Calculated properties

formula; space group; system; functional; remark; result; lab value
K3Sc2V3O12; P213; -; r2SCAN meta-GGA; -; heat of formation -2.84 eV/atom; -
CdCaGe2N4; I-4; -; r2SCAN meta-GGA; -; "hole effective mass in the heaviest direction 2.24 m0; splitting between the top two valence bands at the VBM 0.54 eV; minimum energy separation to the next conduction band for states near the CBM 2.23 eV; smallest energy separation to the next band among states near the valence band maximum 0.26 eV"; -
ThSbN; I4/mmm; wavelength: 1064, thickness: 10; r²SCAN, from the optical spectrum; -; Drude plasma energy ħω_p 5.27 eV; -
Li2Si6O13; P-1; -; r²SCAN+rVV10; -; "frequency of the lowest Γ-point optical mode 41 1/cm; frequency of the highest optical mode at the Γ point (LO–TO splitting included) 1229 1/cm"; -
Hg-In compound HgIn3; Pm-3m; -; r2SCAN meta-GGA; -; heat of formation 0.01 eV/atom; -
RbBr3 (rubidium bromide); P4/mmm; -; DD-r²SCANH with spin-orbit coupling; -; DD-r²SCANH direct–fundamental gap difference E_g,dir − E_g 0.02 eV; -
Be2Ba7O6Te3; R-3m; -; HSE06 hybrid DFT; -; calculated band gap 3.29 eV; -
KAuTe (potassium gold telluride); P6_3/mmc; -; HSE06+D3; -; heat of formation -0.71 eV/atom; -
GaAl2Ge3 (gallium aluminum germanide); P2/m; -; r2SCAN meta-GGA; -; "hyperbolic bandwidth 0.00 eV; metric chroma (C*) 1; lightness index L* 95; CIELAB red–green component 0.00; CIELAB yellow-blue coordinate b* -1; minimum plasma frequency over polarization directions 9.10 eV"; -
Lu3Si5H; P-62m; -; r2SCAN meta-GGA; -; "r2SCAN electron-phonon resistivity at 300 K in the lowest-resistivity direction 26.44 micro-ohm cm; r2SCAN electrical resistivity anisotropy ratio (max/min) 1.49; r2SCAN electron-phonon resistivity at 77 K in the Ziman approximation 3.81 micro-ohm cm; phonon-limited TCR at 300 K 0.39 % per K; Drude relaxation time at 300 K (r2SCAN) 19.7 fs; unscreened plasma frequency ω_p from the r²SCAN functional 2.90 eV"; -
LuScW2N6 (lutetium scandium tungsten nitride); C2/c; -; r²SCAN+rVV10; -; heat of formation -1.20 eV/atom; -
BaPt4Ge12 (barium platinum germanide); Im-3; -; DFT (PBE); -; "volumetric mass density 8.73 g/cm^3; E_hull (compound itself excluded from the hull) -1 meV per atom; cohesive energy of the solid 4.42 eV/atom; N(E_F) 0.51 per eV per atom"; -
Ba2NH; R-3m; -; r²SCAN+rVV10; without LO-TO splitting; top zone-centre optical mode 826 1/cm; -
Na4HgP2 (sodium mercury phosphide); R-3m; -; r²SCAN+rVV10 with independent particles and r²SCAN+rVV10's gap, where absorption reaches 1 per μm; by direct transitions alone, 0.60 eV above the indirect gap; photon energy at α = 1 × 10⁴ cm⁻¹ 1.77 eV; -
KNO; P-1; -; r2SCAN meta-GGA; -; "volumetric mass density 2.42 g/cm^3; E_hull (compound itself excluded from the hull) 18 meV per atom; cohesive energy of the solid 3.68 eV/atom"; -
LiCuO2 (lithium copper oxide); C2/m; -; r2SCAN meta-GGA; -; "ε_∞ 6.50; min. optical phonon freq. 150 1/cm; frequency of the highest optical mode at the Γ point (LO–TO splitting included) 727 1/cm; Li vibrational wavenumber (in phase with its own images) 315 1/cm"; -
spodumene (AlLiSi2O6); -; -; HSE06 hybrid DFT; -; calculated lowest direct bandgap 7.65 eV; -
NiAs-type VP; -; treated as non-magnetic; r2SCAN meta-GGA; -; mean atomic volume 13.3 Å^3/atom; VP (P63/mmc): volume = 13.62 Å³/atom (diffraction)
KGeBrF2; Pnma; -; r²SCAN+rVV10; -; mean atomic volume 24.3 Å^3/atom; -
Nd2ThN3 (neodymium thorium nitride); I4/mmm; -; DFT (PBEsol); -; "PBEsol orientation-averaged coefficient of linear thermal expansion α at 300 K in the full quasiharmonic approximation 7.7 ppm/K; magnitude ratio of negative to positive mode contributions to the CTE at 300 K (PBEsol) 0.0 %"; -
TaNb4Te4 (tantalum niobium telluride); P-1; -; r2SCAN meta-GGA; -; rms Fermi velocity 2.53 10⁵ m/s; -
pyrochlore NbTlO3; -; -; r2SCAN meta-GGA; without LO-TO splitting; top zone-centre optical mode 833 1/cm; -
Ba3N (barium nitride); P6_3/mcm; -; r²SCAN+D3; -; net magnetization 0.00 μB/atom; -
LuOI; P4/nmm; -; optB86b-vdW; -; net magnetization 0.00 μB/atom; -
LiPd2H2; I4/mmm; no spin; r2SCAN meta-GGA; -; calculated band gap 0.00 eV; -
LiLuO2 (lithium lutetium oxide); R-3m; -; r2SCAN meta-GGA; without LO-TO splitting; top zone-centre optical mode 518 1/cm; -
BaHoNi2O6 (barium holmium nickel oxide); R3; -; r2SCAN meta-GGA; -; mean atomic volume 11.3 Å^3/atom; -
CsClF4; C2/m; -; HSE06 hybrid DFT; -; "ε_∞ 2.22; frequency of the lowest Γ-point optical mode 48 1/cm; frequency of the highest optical mode at the Γ point (LO–TO splitting included) 682 1/cm"; -
Na3AsTe3; R3m; -; r2SCAN meta-GGA; -; heat of formation -0.69 eV/atom; -
Sb2O3; C2/m; -; r²SCAN+rVV10; -; mean atomic volume 18.2 Å^3/atom; Sb2O3 (Fd-3m): volume = 17.17 Å³/atom (diffraction)
Li2BH4Br; Pna2_1; -; r²SCAN, of the electrons alone, at long wavelengths; -; "refraction index 1.609; birefringence 0.009"; -
NbMg2BO6; Pnma; -; r2SCAN meta-GGA; -; calculated band gap 4.19 eV; -